Calculated properties

We ran PBEsol on RbCl (rubidium chloride) (Pm-3m, #221) (biaxial ε∥ = -1%, (110) plane) (remark: without LO-TO splitting) and found that its highest phonon wavenumber at q = 0 (without LO–TO splitting) is 112 cm⁻¹. In the lab, RbCl (Fm-3m) shows a highest zone-centre phonon of 118 cm⁻¹ (film, far-infrared transmission).
We ran PBEsol on theta-alumina and found that its calculated smallest valence-to-conduction band gap at the same k-point is 4.642 eV. Measurements on Al2O3 (R-3c) find a band gap of 8.8 eV.
When indium aluminum gallium telluride (In₅Al₂GaTe₈) (C2, #5) is calculated with PBEsol, the cell volume per atom is 29.5 Å^3/atom.
When strontium scandium tantalum oxide (Sr₂ScTaO₆) (Amm2, #38) is calculated with SevenNet-l3i5 (machine-learned potential), the cell volume per atom is 13.7 Å^3/atom.
When TiF₂ (titanium difluoride) (Fm-3m, #225) is calculated with r2SCAN+rVV10, the largest single-site spin moment (m_max) is 1.716 μ_B.
We ran PBEsol on D022 TaAl3 (I4/mmm) and found that its density of electronic states g(E) within roughly 0.2 eV on either side of the Fermi level is 0.158 states/eV per atom, its average vF is 3.498 10⁵ m/s, its unscreened plasma energy averaged over polarisation directions is 1.983 eV, its ωp (basal plane) is 1.935 eV, its ħω_p,c is 2.076 eV and its ρ × λ (directional average) is 49.70 10⁻¹⁶ Ω m².
When In₄SbAs₃ (P3m1, #156) (biaxial ε∥ = -0.8%, (0001) plane) is calculated with PBEsol, the cell parameter a is 4.339 angstrom, the c is 14.46 angstrom, the D_calc is 5.677 g/cm³, the ⟨dNN⟩ is 2.656 angstrom, the minimum distance from Sb to its nearest neighbors is 2.744 angstrom and the distance from Sb to its farthest first-shell neighbor is 2.819 angstrom.
When SnSi₅C₆ (R3, #146) (biaxial ε∥ = -1.6%, (0001) plane) is calculated with PBE+D3(BJ), the harmonic average of the effective mass of holes over crystal directions is 0.652 m₀.
When PbSn4Te5 (I4/mmm) (+1% biaxial strain in the (100) plane) is calculated with rSCAN, the elastic strain energy is 1.757 meV/atom and the mean biaxial stress (tension positive) is 0.853 GPa.
We ran MACE-MPA-0 (machine-learned potential) on indium aluminum oxide (InAl₃O₆) (R3, #146) (remark: without LO-TO splitting) and found that its highest phonon wavenumber at q = 0 (without LO–TO splitting) is 692 cm⁻¹.
When hafnium tungsten titanium oxide (Hf₂WTiO₈) (C2/m, #12) is calculated with PBE, the cell volume per atom is 12.0 Å^3/atom.
We ran revPBE on IrPdGeSi (Pm, #6) (biaxial ε∥ = +1.2%, (100) plane) and found that its density of electronic states g(E) within roughly 0.2 eV on either side of the Fermi level is 0.171 states/eV per atom.